Task: estimate the DFT-r2SCAN result for KBaCu (P-3m1).
Answer: bulk modulus B0 9 GPa

Q: What does DFT-r2SCAN give for LaC2 (Immm)?
A: The modulus of rigidity is 43 GPa and the E-modulus is 112 GPa.

Q: What does r2SCAN+rVV10 give for InGe2P (Pmn21)?
A: The calculated bandgap energy is 0.63 eV.

Q: What does DFT-r2SCAN give for Ba3Sc2O6 (I4/mmm)?
A: The average volume per atom is 16.8 Å³/atom.

Q: What does DFT-r2SCAN give for a (101) slab of ordered Ge0.75Si0.25O2 (P-421m)?
A: The surface energy γ is 1.31 J m-2.

Q: What does HSEsol give for Cs2I3O8(IO3) (P21)?
A: The average volume per atom is 18.2 Å³/atom.
Experiment gives Cs2I3O8(IO3) (P21/c) a volume of 19.29 Å³/atom (293 K, diffraction).

Q: What does r2SCAN+U+rVV10 give for Ca2CuO3 (Immm)?
A: The calculated smallest valence-to-conduction band separation at the same k-point is 2.00 eV.

Task: estimate the DFT-r2SCAN result for GdY3O6 (Ia-3).
Answer: density 5.70 g/cc, decomposition energy ΔEd (compound minus competing phases) 4 meV per atom and atomization energy per atom 7.17 eV atom⁻¹

Task: estimate the r2SCAN+rVV10 result for α-NaVO3 (C2/c).
Answer: average volume per atom 13.4 Å³/atom
Measurements on NaVO3 (Cc) find a volume of 13.74 Å³/atom (diffraction).

Q: What does DFT-r2SCAN give for Hf2Ta (P-3m1)?
A: The bulk modulus B0 is 128 GPa.

Q: What does DFT-r2SCAN give for a (100) slab of B1 LuS?
A: The work function Φ is 2.35 eV.

Task: estimate the DFT-r2SCAN result for a (100) slab of La9Bi7O16Se8 (Amm2).
Answer: surface energy γ 0.95 J m-2

Q: What does r2SCAN with independent particles and HSE06's gap, at long wavelengths give for Ba4Zr3TeO12 (Im-3m)?
A: The independent-particle birefringence Δn in the long-wavelength limit is 0.000 and the n(0) (IPA) is 2.17.

Task: estimate the DD-r2SCANH with spin-orbit coupling result for Cu2O3 (Fdd2).
Answer: minimum direct energy gap less the fundamental gap with the dielectric-dependent hybrid DD-r²SCANH 0.00 eV

Q: What does DFT-r2SCAN give for BaNdNbVO6 (P-421m) (remark: 4f moments left out)?
A: The net magnetic moment μ is 0.00 Bohr magnetons per atom.

Q: What does Boltzmann equation in PBEsol give for NiGa12O19 (R-3) (temperature: 300)?
A: The mean relative phonon linewidth at 300 K (BTE, PBEsol) is 1.69 % and the ratio of off-diagonal to total phonon thermal conductivity at 300 K in a PBEsol BTE calculation is 9.35 %.

Task: estimate the a symmetry test for polarity (on r2SCAN+rVV10's structure) result for tetragonal TlInSe2.
Answer: intrinsic ferroelectric switching field Esw 0 MV/cm

Q: What does DFT-r2SCAN give for Ti7Cd3C4 (R-3m)?
A: The average volume per atom is 14.2 Å³/atom.

Q: What does DFT-r2SCAN give for CaMg2(CO3)3 (Cc)?
A: The high-frequency dielectric constant ε∞ (r2SCAN) is 2.64.

Q: What does r2SCAN+U+rVV10 give for CuTiF6 (P2/c)?
A: The heat of formation is -2.95 eV atom⁻¹.

Q: What does DFT-r2SCAN give for RbBiNb4O12 (R3)?
A: The average volume per atom is 14.1 Å³/atom.

Task: estimate the DFT-r2SCAN result for LaNiSb2 (P4/nmm).
Answer: density 7.43 g/cc, decomposition energy ΔEd (compound minus competing phases) 43 meV per atom, atomization energy per atom 4.27 eV atom⁻¹ and DOS at the Fermi level 0.66 per eV per atom

Q: What does DFT-r2SCAN give for the (211) surface of Zr2TiGeO8 (I-42m)?
A: The surface energy γ is 1.19 J m-2.

Q: What does DFT-r2SCAN give for NaAlF4 (Cmcm) (remark: without LO-TO splitting)?
A: The highest-frequency Γ mode without LO–TO splitting is 689 1/cm.

Task: estimate the Boltzmann equation in PET-MAD, on a structure that the potential relaxed and DFT didn't result for CaTaNbO4 (Pmm2) (temperature: 300).
Answer: relative coherence contribution to the lattice thermal conductivity at 300 K (BTE, machine-learned potential) 1.00 %, fraction of the scattering of heat-carrying phonons arising from four-phonon (4ph) processes at 300 K in a Boltzmann transport calculation with a machine learning interatomic potential (MLIP) 3.0 %, MFP below which phonons contribute 50% of κ_lat at 300 K (ML potential, BTE) 50.6 nm, MLIP lattice thermal conductivity in the a direction at 300 K from the phonon BTE 29.72 W/(m K), bb component of the lattice thermal conductivity tensor at 300 K (BTE with MLIP force constants) 5.23 W/(m K) and phonon thermal conductivity along the c axis at 300 K from the BTE with an ML potential 20.64 W/(m K)

Task: estimate the DFT-HSE06 result for YRh(BO3)2 (R32).
Answer: calculated smallest valence-to-conduction band separation at the same k-point 3.63 eV

Q: What does DFT-HSE06 give for PbLa4SnS8 (I-4) (carriers: electrons)?
A: The HSE06 minimum direct CB1–CB2 splitting near the CBM is 0.57 eV and the minimum vertical separation between the two lowest conduction bands near the CBM (HSE06, up to 5 eV) is 0.57 eV.

Task: estimate the r2SCAN+U result for Na14Cu7Ti5Sn2O28 (C2/m).
Answer: bulk modulus B0 111 GPa

Task: estimate the r2SCAN with independent particles and HSE06's gap result for ordered Sr0.5Ca0.5O2 (C2/m) (gap: HSE06, wavelength: 589, thickness: 500).
Answer: variation of the optical absorption onset with polarisation 0.23 eV, α(589 nm) 0.00 per μm, maximum theoretical power conversion efficiency (PCE) of a solar absorber layer 500 nm thick 0.0 %, ion-clamped dielectric constant within the independent-particle approximation (IPA) 3.11 and V-number 50.7

Task: estimate the r2SCAN+rVV10 result for InBi3 (R-3m).
Answer: density 9.47 g/cc, decomposition energy ΔEd (compound minus competing phases) 63 meV per atom, atomization energy per atom 2.53 eV atom⁻¹ and DOS at the Fermi level 0.51 per eV per atom

Task: estimate the DFT-HSE06 result for Mo2S3 (P-1).
Answer: calculated bandgap energy 0.09 eV

Task: estimate the Boltzmann equation in r2SCAN result for GaAlS3 (Cc) (temperature: 300).
Answer: lattice thermal conductivity (κxx + κyy + κzz)/3 at 300 K (r2SCAN, BTE) 9.21 W/(m K), smallest principal value of the lattice thermal conductivity tensor at 300 K calculated with the r²SCAN functional 7.30 W/(m K), lattice thermal conductivity anisotropy ratio κ_max/κ_min at 300 K (BTE, r2SCAN) 1.73, mean relative spectral width of the phonon modes at 300 K from Boltzmann transport theory at the r²SCAN level 0.94 % and ratio of coherence conductivity κc to total lattice thermal conductivity κL at 300 K (BTE with the r2SCAN functional) 1.00 %